formula, space group, measured, method, remark, result
LiYF4, I41/a, -, rev-vdW-DF2, -, formation energy per atom -3.90 eV atom⁻¹
NiSO4·H2O, C2/c, "bulk modulus 63.4 GPa (single crystal, single-crystal XRD in a diamond-anvil cell to 2.3 GPa)", "PBE+D3, Reuss's bound, as under hydrostatic pressure", D3 may have made this false, B0 62 GPa
CrSb2, Pnnm, "Debye temperature 290 K (marcasite/loellingite type, 90 K, calorimetric, maximum of the temperature-dependent Debye temperature)", LDA, -, longitudinal sound velocity 4.63 km s⁻¹; S-wave velocity VS 2.69 km s⁻¹; Debye temperature 318 K
fluorite CeO2, -, "a = 5.41 Å (fluorite, 273 K, regression of lattice parameter data, value at 0 C)", r2SCAN0, -, lattice constant a 5.389 Å
Cs2AgSbCl6 double perovskite, Fm-3m, "volume 30.32 Å³/atom (213 K, diffraction)", r2SCAN+rVV10, -, average volume per atom 29.9 Å^3/atom
jadarite (NaLiHSiB3O8), -, -, r2SCAN+D3, -, elastic modulus C33 131 GPa; elastic modulus C44 35.2 GPa; elastic modulus C66 31.0 GPa
red bronze KMo3O9, C2/m, -, PBE+U, -, formation energy per atom -2.02 eV atom⁻¹
Ag7PbP3S12, P2_1/c, -, HSE, it relaxed far from the starting structure, formation energy per atom -0.31 eV atom⁻¹
CdO, Fm-3m, "formation enthalpy -1.339 eV/atom (cubic, 298 K)", r2SCAN0, -, formation energy per atom -1.23 eV atom⁻¹
Er3Al5O12 garnet, -, a = 11.98 Å (garnet), RPBE, -, lattice constant a 12.150 Å
scheelite-type HfGeO4, -, bulk modulus 242 GPa (high-pressure angle-dispersive powder X-ray diffraction), RPBE, -, B0 193 GPa
DyVO4, I41/amd, -, LDA, -, formation energy per atom -3.35 eV atom⁻¹